First-principles data

Measurements on KTaO3 (Pm-3m) find a shear modulus of 124 GPa, a Young's modulus of 316 GPa and a Poisson's ratio of 0.27. Calculations on KTaO3 (potassium tantalate) [Cmmm] with DFT (PBEsol) yield a Voigt–Reuss–Hill shear modulus of 63.78 GPa, a Young's modulus (Voigt–Reuss–Hill average) of 166.4 GPa, an energy relative to the Pm-3m phase of 40.78 meV atom⁻¹, a VRH Poisson's ratio of 0.304 and a longitudinal wave speed cL in a polycrystal of 5.833 km/s.
With HSE06 hybrid DFT, we obtain for CoGeZr2 [P21/m] a lowest optical phonon frequency at Γ (imaginary shown as negative) of 97.47 cm⁻¹.
With r2SCAN meta-GGA, we obtain for Ag4CaMg [F-43m] a bulk resistivity at room temperature of 12 μΩ-cm.
In the lab, Mg0.4Cd0.6Te (alloy, F-43m) shows a band gap of 2.35 eV (film, 5 K). With TPSS, we obtain for ordered Mg0.4Cd0.6Te [I-4m2] a calculated lowest direct bandgap of 1.511 eV.